| Crystal | Space group | System | Functional | Result | expt. |
|---|---|---|---|---|---|
| α-PbO2-type tin dioxide | - | - | rigid-ion Morse (force field) | mean atomic volume 11.8 A^3/atom | SnO2 (P42/mnm): volume 11.91 Å³/atom (diffraction) |
| HfTi2N3 (110) | I4/mmm | film thickness 8.7 Å | PBEsol | mean nearest-neighbour distance 2.060 Å; height difference between the highest and lowest nuclei in the film 6.656 Å; smallest interatomic separation 2.001 Å | - |
| α-vanadium pentoxide (010) | - | film thickness 17.5 Å | HSE06 | computed smallest valence-to-conduction band gap at the same k-point 2.877 eV | bulk V2O5 (Pmmn): smallest direct gap 2.3 eV (powder, diffuse reflectance) |
| tetragonal zirconium oxysulfide (100) | - | film thickness 10.7 Å | r2SCAN | computed smallest valence-to-conduction band gap at the same k-point 1.879 eV | - |